Simulation summary

| formula | space group | case | method | remark | computed electronic band gap [eV] | experiment |
|---|---|---|---|---|---|---|
| Bi2CrSbS6 | P21/m, monoclinic | - | r2SCAN+rVV10 | - | 1.19 | - |
| In3NbS6 | Cm | - | r2SCAN+rVV10 | - | 0.55 | - |
| HfIrSi | Pnma, orthorhombic | - | revTPSS | - | 0.00 | band gap 0 eV (C37 (Co2Si type), a metal, no gap) |
| K12Ga5Ge7H41 | Pm, monoclinic | - | HSE06 | - | 3.95 | - |
| NaLaTc2O6 | Pmc21, orthorhombic | - | HSE06 | - | 2.62 | - |
| Ta38Os14C33 | P-3, trigonal | - | PBEsol | - | 0.00 | - |
| FeCrO3 | Pnma, orthorhombic | - | r2SCAN+U | - | 2.32 | FeCrO3 (alloy, R-3c): band gap 1.67 eV (diffuse reflectance at room temperature) |
| Co2RuO4 | Imm2, orthorhombic | - | r2SCAN | - | 0.20 | - |
| U2TiC2 | Cmce, orthorhombic | - | r2SCAN | - | 0.00 | - |
| B3P3N8 | P31c, trigonal | - | HSE06 | - | 3.11 | - |
| Co2O3 | R-3c | - | HSE06 | - | 3.64 | Co2O3 (phase not stated): band gap 1.8 eV (approximate value) |
| CsBiMn4Te3 | Amm2, orthorhombic | - | HSE06 | - | 2.00 | - |
| Sb2Te3 | Pnma | - | G0W0 with spin-orbit coupling | - | 0.73 | Sb2Te3 (phase not stated): band gap 0.3 eV (thermal gap, slowly crystallized samples; zero gap also reported) |
| ScTiO3 | R-3, rhombohedral | - | HSE06 | - | 2.10 | - |
| Mn2Pt4ZnGa | P4/mmm, tetragonal | - | r2SCAN | - | 0.00 | - |
| tetragonal β-Bi2O3 | - | - | r2SCAN | - | 2.10 | band gap 2.58 eV (β, tetragonal) |
| SrVO3 | P4mm, tetragonal | - | HSE06 | - | 1.84 | - |
| AlGe3N5 | C2/m, monoclinic | - | HSE06 | - | 2.63 | - |
| Rb5K4Pt2C4I5 | C2 | - | HSE06 | - | 1.58 | - |
| YSn2S3Cl | R3m, rhombohedral | - | r2SCAN+rVV10 | - | 1.17 | - |
| Dy3CuSiS7 | P63, hexagonal | - | r2SCANh | 4f levels left out | 2.67 | - |
| ilmenite-type ZnGeO3 | - | - | HSE06 | - | 4.37 | - |
| NiSb2Te5 | I4/mmm, tetragonal | - | r2SCAN+rVV10 | - | 0.00 | - |
| AlPO4 | Pnma, orthorhombic | - | HSE06 | - | 7.64 | AlPO4 (phase not stated): optical gap 8.1 eV |
| GaReI6 | P-1 | - | r2SCAN+rVV10 | - | 1.11 | - |
| BaCaB4C4 | P2/c | - | HSE06 | - | 0.00 | - |
| orthorhombic perovskite NaOsO3 | - | - | HSE06 | - | 1.69 | band gap 0.1 eV (extrapolated to 0 K, by optical conductivity) |
| K2Mg3SiAs4 | C222, orthorhombic | - | HSE06 | - | 1.59 | - |
| Cu2Mo2S5 | P21/c | - | r2SCAN+rVV10 | - | 0.45 | - |
| NiRh4Bi5 | Cmmm | - | r2SCAN+rVV10 | - | 0.00 | - |
| NbVS4 | Pmma, orthorhombic | - | HSE06 | - | 0.00 | - |
| Ti5VNi4 | P4/m | no spin | r2SCAN | - | 0.00 | - |